Calculated properties

1. Ag5Si (Amm2, No. 38): r²SCAN lattice parameter a 4.684 Å, b-axis lattice constant 2.864 Å, unit-cell parameter c 15.13 Å, volumetric mass density 9.286 g/cm^3, mean nearest-neighbour distance 2.853 Å
2. manganese telluride (MnTe) (P42/mnm, No. 136): DFT-LDA (remark: not the ground state) net magnetic moment μ 2.5 μB per atom
3. SbAlPAs (Pmm2, No. 25): rVV10 (remark: doubtful: it includes the strain energy of another functional's geometry) formation energy per atom 0.0 eV atom⁻¹
4. CdAlPS (R3m): PET-OMAD-S (machine-learned potential) GH 29.60 GPa, VRH-averaged elastic modulus E 78.02 GPa, single-crystal elastic constant C11 113.1 GPa, single-crystal elastic constant C12 48.76 GPa, single-crystal elastic constant C13 46.10 GPa, single-crystal elastic constant C33 137.4 GPa
5. ordered Mg0.5Hg0.5GeP2 (I-4, No. 82), +2.4% uniaxial strain along [001], other dimensions held: LAK calculated min. direct gap 1.648 eV
6. C10H10O2S2 (C2/c, No. 15), +0.75% biaxial strain in the (010) plane: PET-OMAD-S+D3(BJ) (machine-learned potential) average volume per atom 10 Å³/atom [experiment: unstrained C10H10O2S2 (C2/c): volume = 10.54 Å³/atom (153 K, diffraction)]
7. Hf2Ta7C6 (P1, No. 1): PET-OMAD-S (machine-learned potential) K0 233 GPa
8. bismuth monotelluride (BiTe) (P63/mmc, No. 194): r²SCAN (remark: doubtful) density of electronic states g(E) within roughly 0.2 eV on either side of the Fermi level 0.605 states/eV per atom